DFT results

Calculations on Co1 Se4 Ti2 in C2/m with PBEsol+SOC yield a net magnetic moment μ of 0.1 μ_B/atom. With HISS, we obtain for Co1 V11 in Immm (+1.2% axial strain in the [001] direction) a density of states within about 0.4 eV of the Fermi energy of 0.939 states/eV per atom. Calculations on Ca2LaNaSe4 in Cmmm with DFT (r2SCAN) yield a ΔEf of -2.2 eV atom⁻¹. With MACE-MPA-0 (machine-learned potential), we obtain for YIr2GeP in I4mm a C44 of 46.52 GPa, a Poisson's ratio from the Hill-averaged bulk and shear moduli of 0.325, a polycrystalline longitudinal sound velocity of 4.694 km s⁻¹, an isotropic aggregate VS of 2.390 km s⁻¹ and a ΘD (elastic) of 311.9 K. Calculations on Ta4CoNi in Cccm with MS-B86bl yield a calculated E_gap of 0.0 eV. Calculations on hcp Ni in P63/mmc with DFT (PBEsol) yield a lowest ω_opt(Γ) (< 0 if imaginary) of 142.2 cm^-1. With DFT (r2SCAN), we obtain for MoIr2Co in Cmcm (-0.75% biaxial strain in the (001) plane) a maximum distance from Co to its first-shell neighbors of 2.686 Å and a strain along the (001) plane normal of 0.518 %. Calculations on Ni3 Ta1 in Pmmn (-1% axial strain in the [100] direction) with EAM (force field) yield a volume of 12 Å3/atom. Experiment gives unstrained Ni3 Ta1 (Pmmn) a volume of 12.34 Å³/atom (diffraction).